Calculated properties

| Formula | Space group | Case | experiment | Theory | Average volume per atom [Å³ per atom] |
|---|---|---|---|---|---|
| In4SbP3 | Cm | - | - | PET-MAD-S 1.6 (machine-learned potential) | 27.8 |
| YPtSn | P63mc | - | - | r2SCAN | 22.2 |
| TiNiCuIn | F4̄3m | - | - | LAK | 15.1 |
| Sc₂SeS | P6₃/mmc | - | - | MACE-MPA-0 (machine-learned potential) | 19.2 |
| AlB2-type TaB₂ | - | - | volume = 8.81 Å³/atom (diffraction) | r2SCAN | 9.1 |
| beta-ZrSi | Cmcm | +2% biaxial strain in the (010) plane | unstrained ZrSi (Cmcm): volume = 17.49 Å³/atom (diffraction) | HISS | 17.9 |
| Sc₂NbAlC | P4/mmm | - | - | r2SCAN+SOC | 17.1 |
| KMg₄SbBi₂ | P4/mmm | under uniaxial strain of +2.4% in the [001] direction | - | LAK | 32.9 |
| AgCuSb | F4̄3m | ε_biax = -4.5% in the (001) plane | - | HSE06 | 19.5 |
| ZrAgIn | F-43m | - | - | PBEsol | 22.0 |
| Zn₄Cu | I4/mmm | - | - | MACE-MPA-0 (machine-learned potential) | 14.0 |
| Cs₂Au₂ZrS₃Se | P1 | - | - | PBEsol | 27.9 |
| SnGe₅ | P3m1 | at p = 4.5 GPa | - | LDA | 22.3 |
| V₃PdN | Pm3̄m | - | - | PET-MAD-S 1.6 (machine-learned potential) | 12.1 |
| Cu₃Sc₃SiSe₈ | P4̄ | ε_biax = -2.4% in the (001) plane | - | HSE06 | 24.7 |
| Sn₂PtS₃Se₃ | P3m1 | under uniaxial strain of +2.4% in the [0001] direction | - | PET-OMat-S+D3(BJ) (machine-learned potential) | 22.4 |
| PtIr2Si4 | R-3m | at 3 GPa | - | HSE06 | 15.1 |
| In₂GaP₃ | I4̄m2 | at p = 4 GPa | - | LDA | 22.0 |
| Ba₄P₂IBr | P2/m | - | - | r2SCAN | 39.3 |
| fluorite-type PtSn₂ | Fm3̄m | - | volume = 22.25 Å³/atom (diffraction) | MS-B86bl | 22.5 |
| Cd₄SeSPo₂ | I4̄ | - | - | HSE06 | 32.3 |
| Sn₃Si₅GeC₃ | Cm | ε_biax = -3% in the (001) plane | - | HSE06 | 17.2 |
| HfTiN₂S | I4mm | - | - | LDA | 17.6 |
| BeZn₃Se₄ | P4̄3m | - | - | PBEsol+D3 | 20.4 |
| Ga9NAs8 | P31m | - | - | PBEsol | 21.1 |
| 1T-NbSe₂ | - | - | NbSe2 (P-6m2): volume = 21.56 Å³/atom (diffraction) | GFN1-xTB (tight binding) | 17.3 |
| rocksalt NbC | Fm3̄m | under uniaxial strain of +0.75% in the [111] direction | unstrained NbC (Fm-3m): volume = 11.16 Å³/atom (diffraction) | PET-MAD-S 1.6 (machine-learned potential) | 11.4 |
| HfRuCu₄ | F4̄3m | - | - | PET-OMat-S (machine-learned potential) | 13.4 |
| Hf₂Al | I4/mmm | - | - | LDA | 19.2 |
| Rb₂CdZrO₄ | I4̄ | - | - | optB88-vdW | 20.0 |
| H₂CdO₂ | Cm | ε_biax = +2% in the (001) plane | unstrained H2CdO2 (Cm): volume = 9.85 Å³/atom (diffraction) | SevenNet-l3i5 (machine-learned potential) | 10.6 |
| KAgC₂N₂ | C2/m | - | KAgC2N2 (P-31c): volume = 23.02 Å³/atom (diffraction) | r2SCAN | 23.3 |